Calculated properties

r²SCAN run on La2AlSiH3 (space group Pm) finished: ΔEf = -0.70 eV per atom
a learned potential, at 300 K with vibrations, on a structure that the potential relaxed and DFT didn't run on Eu3MgSi2O8 (space group C2/c) finished: mean atomic volume at T = 300 K from a machine-learned force field with lattice vibrations = 12.77 A^3/atom
r2SCAN+rVV10 run on monoclinic Cd3TeO6 finished: net spin moment = 0.00 μB per atom
r2SCAN+rVV10 run on KIBr2Cl2 (space group I-42m, No. 121) finished: calculated minimum vertical gap between the valence and conduction bands = 2.24 eV
r2SCAN+rVV10 run on ZnSb2O4 (space group I222, No. 23) finished: average volume per atom = 15.2 A^3/atom [measured: ZnSb2O4 (P42/mbc): volume = 15.28 Å³/atom (diffraction)]
r²SCAN run on IrSbTe (space group P2_13, No. 198) finished: electronic contribution to the dielectric constant from r2SCAN = 17.89
r2SCAN+rVV10 run on Ba2SbCl (space group R-3m, No. 166) finished: calculated Kane energy at the minimum direct band gap = 0.68 eV
PBEsol run on K3MgGa8 (space group I-4m2, No. 119) finished: average volume per atom = 24.9 A^3/atom
HSE06+D3 run on MoTe2 (space group R3m, No. 160) finished: calculated E_gap = 0.92 eV [measured: MoTe2 (2H): band gap = 1.0 eV (bulk, approximate value)]
r2SCAN+rVV10 run on Sr3Ru(CN)4 (space group P1, No. 1) finished: net spin moment = 0.00 μB per atom
r2SCAN+rVV10, from the Fermi surface run on CaNi4As2 (space group P4_2/mnm, No. 136) finished: mean plasma frequency = 3.14 eV
r²SCAN run on SrSn2As2 (space group R-3m, No. 166) finished: calculated density = 5.62 g/cm3, energy relative to competing phases = -20 meV/atom, cohesion energy = 3.44 eV per atom, total density of states (TDOS) at EF = 0.01 per eV per atom